compound	space group	system	theory	cell volume per atom [Å³ per atom]	observed
Sn3SeTe2	Immm	-	optB88-vdW	32	-
tetragonal Ga4BP5	I-4m2, No. 119	-	PBEsol	18	-
hexagonal Ga2TeS	P63mc, No. 186	biaxial ε∥ = +2.4%, (0001) plane	LDA	26	-
hexagonal WNi2	P6/mmm, No. 191	-	HSE06	12	-
trigonal In3Al3Sb2As4	P3m1, No. 156	-	r2SCAN	28	-
tetragonal MnRuSn4	I422, No. 97	-	HSE06	20	-
cubic AlNbO4	F-43m, No. 216	-	BEEF-vdW	24	-
hexagonal CeHCl2	P63/mmc, No. 194	-	HSE06+D3(BJ)	21	-
MnCoS2	P-4m2	-	LDA	15	-
Nb2S	P4/nmm	+3% uniaxial strain along [110]	LDA	16	-
tetragonal ZrTi2N3	P4/nmm, No. 129	-	r2SCAN+SOC	10	-
Li2BaBiP	I4mm	-	PET-OMat-S (machine-learned potential)	25	-
PdNiGe	P4/nmm	-1.5% biaxial strain in the (110) plane	HSE12s	13	-
monoclinic MgZnPbSnS4	P2/m, No. 10	-	BEEF-vdW	22	-
V3Ni2	I4/mmm	-1% uniaxial strain along [001]	PET-OMat-S (machine-learned potential)	12	-
tetragonal AlB4N5	I-4, No. 82	biaxial ε∥ = +3%, (001) plane	PBEsol	7	-
CuAl5	Pmmm	-	r2SCAN	15	-
orthorhombic CaLaPdCu	Amm2, No. 38	-	r2SCAN+rVV10	24	-
In3GaAs3Sb	Pm	+0.75% uniaxial strain along [001]	r2SCAN	29	-
orthorhombic Be4CdSSe4	Imm2, No. 44	-	r2SCAN	19	-
HgMoO4	C2/c	-	r2SCAN+D3(BJ)	14	volume = 13.58 Å³/atom (diffraction)
BaNiF6	R-3m	+1% uniaxial strain along [1-100]	vdW-DF3-opt2	14	-
monoclinic KTl2InF4	Pm, No. 6	-	r2SCAN	21	-
hexagonal Ta2Mo3N5	P-6m2, No. 187	-	AM05	10	-
orthorhombic BaSi	Cmcm, No. 63	-	MACE-MPA-0 (machine-learned potential)	32	volume = 30.97 Å³/atom (diffraction)
orthorhombic Ga2S3	Imm2, No. 44	-	LDA	20	Ga2S3 (Cc): volume = 21.34 Å³/atom (294 K, diffraction)
Y2ScInN4	P4/mmm	+1.5% biaxial strain in the (001) plane	LDA	13	-
hexagonal AlB2	P6/mmm, No. 191	-	PET-MAD-S 1.6 (machine-learned potential)	8	-
PdAu2In	P4/mmm	-	PBEsol	17	-
rhombohedral Al5N2PAs2	R3m, No. 160	at p = 4 GPa	N12	16	-
VAs	I41md	-	HSE06	15	-
PbMnBr2I2	C2/m	-	rVV10	35	-